Computed values

Sc-Zr-Mn-Co compound ScZrMnCo₃ (space group R3m), (123̄2) face by DFT-r2SCAN -> surface formation energy 2.15 J/m2
VS₄I (space group C2/c) by DFT-r2SCAN -> surface area fraction of the dominant form on the equilibrium crystal shape 55 %
Mg₂CdTeSe₂ (space group Cmc2₁) by DFT-HSE06 -> computed bandgap energy 2.82 eV
nickel zinc silicide (Ni₁₄ZnSi) (space group I4/mmm), (111) face by DFT-r2SCAN -> E_vac − EF 4.90 eV
Hf-Rh-Ga compound HfRhGa (space group P6̄2m), (303̄2) face by DFT-r2SCAN -> E_vac − EF 4.19 eV
Co₈CP₂₄ (space group Pmmm), ISPIN = 1 by DFT-r2SCAN -> heat of formation -0.40 eV atom⁻¹
strontium indium tin hydride (SrInSnH) (space group P3m1) by r2SCAN+rVV10 -> atomic volume 24.3 A^3/atom
gallium tin telluride (Ga₂SnTe) (space group I4̄2d) by HSE06+D3 -> atomic volume 28.7 A^3/atom
GeSiSe₃ (space group P2₁/c) by rev-vdW-DF2 -> density ρ 4.26 g/cc, energy relative to competing phases 23 meV per atom
manganese iron silicide (MnFeSi₂) (space group P2₁), (011) face by DFT-r2SCAN -> surface formation energy 1.83 J/m2
scandium zirconium nitride (Sc₂ZrN₃) (space group Immm), compare: elements by RPBE -> RPBE equilibrium volume 11.90 A^3/atom, RPBE formation energy -1.706 eV atom⁻¹
hafnium cadmium oxide (Hf₄Cd₂O) (space group C2/m), (001) face by DFT-r2SCAN -> E_vac − EF 4.04 eV
strontium silver antimonide (SrAg₃Sb₂) (space group C2/m), ISPIN = 1 by DFT-r2SCAN -> density ρ 7.34 g/cc, cohesion energy 2.96 eV atom⁻¹, DOS(EF) 0.311 per eV per atom
C15 HfW2 (space group Fd-3m), (311) surface by DFT-r2SCAN (remark: on (311), O next to Hf, H to Hf and W) -> Ea(H₂O* dissociation, r2SCAN) 0.25 eV, r2SCAN saddle-point energy for H₂O dissociation -0.87 eV, r²SCAN co-adsorption energy of adjacent H₂O fragments -2.67 eV
Sc₁₈Mo₂SeO₃₆ (space group P3̄), (0001) face by DFT-r2SCAN -> surface formation energy 0.83 J/m2
niobium aluminum antimonide (Nb₄AlSb₂) (space group I4/mcm) by DFT-r2SCAN -> bulk modulus B0 127 GPa
cubic MnV₂O₄ by DFT-r2SCAN -> computed minimum vertical gap between the valence and conduction bands 0.57 eV
NiAs-type PtSb (space group P6₃/mmc) by r2SCAN+rVV10 -> heat of formation -0.42 eV atom⁻¹; vs experiment: formation enthalpy -0.545 eV/atom (298.15 K, direct synthesis calorimetry)
M'-lutetium tantalate by r2SCAN+U -> heat of formation -3.62 eV atom⁻¹
RuNbO4 (space group I41md), (110) surface by DFT-r2SCAN -> E_vac − EF 6.23 eV
dimagnesium carbide (space group Fm3̄m) by DFT-r2SCAN (remark: no self-trapped carrier was found) -> self-trapping energy of the hole polaron 0.00 eV
ThOs₂SiC (space group Cmcm), (111) face by r2SCAN+rVV10 -> surface formation energy 2.40 J/m2
ScMg2Ag (space group F-43m) by DFT-r2SCAN -> bulk modulus B0 61 GPa
MgCd₂Se₂S (space group Cmc2₁) by DFT-r2SCAN -> atomic volume 26.7 A^3/atom